Benchmark for TlCl (Pm-3m)

### Debye temperature
| source | value | notes |
|---|---|---|
| PET-OMAD-S (machine-learned potential) | 135.3 K | calculated |
| PET-MAD-S 1.6 (machine-learned potential) | 135.5 K | calculated |
| GGA-PBEsol | 140.8 K | calculated |
| r2SCAN+rVV10 | 149 K | calculated |
| GGA-PBE | 118 K | calculated |
| LDA | 153 K | calculated |
| expt. | 124 K | - |
| expt. | 141 K | from elastic constants, ultrasonic elastic constants at 150-300 K |

### Young's modulus
| source | value | notes |
|---|---|---|
| PBE0 | 23.7 GPa | calculated |
| optB88-vdW | 29.9 GPa | calculated |
| GGA-PBEsol | 31 GPa | calculated |
| HSEsol | 30.5 GPa | calculated |
| MS2 | 29.7 GPa | calculated |
| BLYP | 12 GPa | calculated |
| PET-OMAD-S (machine-learned potential) | 29.13 GPa | calculated |
| PET-MAD-S 1.6 (machine-learned potential) | 28.42 GPa | calculated |
| r²SCAN | 29.7 GPa | calculated |
| r2SCAN0 | 29.6 GPa | calculated |
| HSE | 22.6 GPa | calculated |
| LDA | 37.3 GPa | calculated |
| GGA-PBE | 20.9 GPa | calculated |
| vdW-DF-cx | 33.4 GPa | calculated |
| expt. | 25 GPa | - |
| expt. | 24 GPa | - |

### Poisson's ratio
| source | value | notes |
|---|---|---|
| HSE | 0.336 | calculated |
| r²SCAN | 0.324 | calculated |
| r2SCANh | 0.323 | calculated |
| rev-vdW-DF2 | 0.316 | calculated |
| B3LYP | 0.373 | calculated |
| optB86b-vdW | 0.315 | calculated |
| PET-OMAD-S (machine-learned potential) | 0.333 | calculated |
| HSEsol | 0.327 | calculated |
| RPBE | 0.382 | calculated |
| LDA | 0.331 | calculated |
| PBE0 | 0.333 | calculated |
| BLYP | 0.389 | calculated |
| GGA-PBEsol | 0.328 | calculated |
| GGA-PBE | 0.341 | calculated |
| expt. | 0.33 | CsCl type, 300 K, Hill average from single-crystal constants, ultrasonic pulse |
| expt. | 0.324 | CsCl type, 298 K, Hill average from single-crystal constants, ultrasonic pulse |